We ran MACE-MPA-0+D3(BJ) (machine-learned potential) on Cs$_3$AsO$_4$ (cesium arsenate) (Imm2) and found that its G$_{VRH}$ is 8.14 GPa, its Young's modulus E in the Hill approximation is 22.08 GPa, its Voigt-Reuss-Hill Poisson ratio ν$_{VRH}$ is 0.355, its longitudinal acoustic velocity (polycrystalline average) is 2.802 km s⁻¹, its polycrystalline transverse sound velocity is 1.327 km s⁻¹ and its θ$_D$ from the mean sound velocity is 153.8 K. We ran rev-vdW-DF2 on C$_2$H$_6$Hg (P2$_1$/c) (pressurized to 2 GPa) and found that its electron effective mass m* is 0.83 m_0. We ran HSEsol on CaVS$_3$ (Pnma) and found that its calculated bandgap energy is 0.00 eV. When tetragonal CaTiO3 (I4/mcm) (-0.75% uniaxial strain along [001]) is calculated with vdW-DF3-opt1, the calculated bandgap energy is 2.32 eV. Measurements on unstrained CaTiO3 (Pnma) find a band gap of 3.6 eV (approximate). When ZnTe (zinc telluride) (P6$_3$/mmc) (pressurized to 4 GPa) is calculated with PET-OMAD-S (machine-learned potential), the atomic volume is 25.6 Å^3/atom. As measured, ZnTe (F-43m) at ambient pressure has a volume of 28.22 Å³/atom (diffraction). We ran WC on InSb (P-6m2) (on the lattice of InBi) and found that its electronic DOS in a window of about ±0.2 eV centered on the Fermi energy is 0.575 states/eV per atom and its mean magnitude of the group velocity on the Fermi surface is 8.993 10⁵ m/s. We ran r2SCAN on FeSi$_5$ (I4/mcm) and found that its atomic volume is 12.9 Å^3/atom. When Ni$_6$PtGe$_4$ (P3m1) is calculated with PET-OMat-S (machine-learned potential), the atomic volume is 13.4 Å^3/atom. We ran HSE06 on Fe3CoNi8 (Cmmm) (+1.5% biaxial strain in the (001) plane) and found that its atomic volume is 11.4 Å^3/atom. When NbCu$_2$ (Fd$\bar{3}$m) is calculated with HSE06, the formation energy from the elements is 0.15 eV atom⁻¹. When Fe$_4$PtNi (P6/mmm) (+2% isotropic strain within the (0001) plane) is calculated with PBEsol+DMFT, the largest long-lived d-shell local moment in the paramagnetic state is 1.899 Bohr magnetons and the maximum instantaneous local moment of a d shell is 2.426 Bohr magnetons. When C3Si3N8 (P-6) is calculated with PBEsol, the hole effective mass m$_h$* harmonically averaged over directions is 1.207 m_0, the G$_{VRH}$ is 162.5 GPa, the Young's modulus E in the Hill approximation is 406.9 GPa, the elastic tensor component C$_{11}$ is 539.0 GPa and the elastic tensor component C$_{12}$ is 220.3 GPa. When HfV2SiC4 (P3m1) is calculated with r2SCAN, the electronic DOS in a window of about ±0.2 eV centered on the Fermi energy is 0.541 states/eV per atom. When Cu$_2$GeO$_3$ (Cm) is calculated with PBEsol, the formation energy from the elements is -0.81 eV atom⁻¹. We ran r2SCAN on NiCuAl$_4$ (C2/m) and found that its atomic volume is 13.6 Å^3/atom. We ran r2SCAN on wurtzite-stannite copper zinc germanium sulfide and found that its electron effective mass m* is 0.19 m_0.